In2GaAs3 [Imm2] by DFT (PBE) => softest optical mode frequency at q = 0 (negative if unstable) 51.95 1/cm
InAlO3 [R-3c] by PW91 => softest optical mode frequency at q = 0 (negative if unstable) -114.5 1/cm
W2SSe3 [P3m1], -0.75% biaxial strain in the (0001) plane by PBE+D3(BJ) => softest optical mode frequency at q = 0 (negative if unstable) 28.12 1/cm, mean clamped-ion dielectric constant 12.78, direction-averaged n(0) 3.575
ordered Sc0.5In0.5N [R-3m], biaxial ε_∥ = -2%, (0001) plane by DFT (PBEsol) => softest optical mode frequency at q = 0 (negative if unstable) 139.7 1/cm
ordered MoS0.5SeTe0.5 [P3m1], biaxial ε_∥ = +1%, (0001) plane by MACE-MPA-0+D3(BJ) (machine-learned potential) => softest optical mode frequency at q = 0 (negative if unstable) 17.94 1/cm
InAu3O2 [Pmma] by DFT (PBE) => softest optical mode frequency at q = 0 (negative if unstable) 14.80 1/cm
MnFe2Pd3Ni6 [Pmm2] by PET-OMat-S (machine-learned potential) => softest optical mode frequency at q = 0 (negative if unstable) 87.69 1/cm
smithsonite (ZnCO3) by DFT (PBE) => softest optical mode frequency at q = 0 (negative if unstable) 139.0 1/cm, mean clamped-ion dielectric constant 3.415, direction-averaged n(0) 1.848, optical birefringence (extraordinary minus ordinary) -0.255 [observed: refractive index = 1.7, size of the birefringence = 0.228 (smithsonite, at 589 nm)]
HgBa2CuO4 [P4/mmm], biaxial ε_∥ = -3%, (001) plane by MACE-MPA-0 (machine-learned potential) => softest optical mode frequency at q = 0 (negative if unstable) 54.19 1/cm
GaPO4 [I-4] by DFT (PBEsol) => softest optical mode frequency at q = 0 (negative if unstable) 127.4 1/cm, mean clamped-ion dielectric constant 2.461, direction-averaged n(0) 1.569, optical birefringence (extraordinary minus ordinary) 0.013 [observed: GaPO4 (P3121): electronic permittivity = 2.57 (optical); GaPO4 (cristobalite type): refractive index = 1.56 (at 589 nm)]
ordered W0.5Mo0.5SSe, 2D sheet, +3.2% uniaxial strain along the shortest lattice vector by rev-vdW-DF2 => softest optical mode frequency at q = 0 (negative if unstable) 114.2 1/cm
akimotoite (MgSiO3) [R-3], +3% biaxial strain in the (0001) plane by PW91 => softest optical mode frequency at q = 0 (negative if unstable) 271.6 1/cm
Li2AlBZrO6 [R3m] by DFT (PBE) => softest optical mode frequency at q = 0 (negative if unstable) -229.4 1/cm, mean clamped-ion dielectric constant 3.278, direction-averaged n(0) 1.810, optical birefringence (extraordinary minus ordinary) -0.102
PtInTl [F-43m], in the PtInAl lattice by PET-OMAD-S (machine-learned potential) => softest optical mode frequency at q = 0 (negative if unstable) 148.5 1/cm
Mg2SiO4 [P-3m1], -1% [0001] uniaxial strain by rigid-ion Morse (force field) => softest optical mode frequency at q = 0 (negative if unstable) 115.5 1/cm
ordered CdSe0.5Te0.5 [P3m1] by PBE+D3 => softest optical mode frequency at q = 0 (negative if unstable) 29.04 1/cm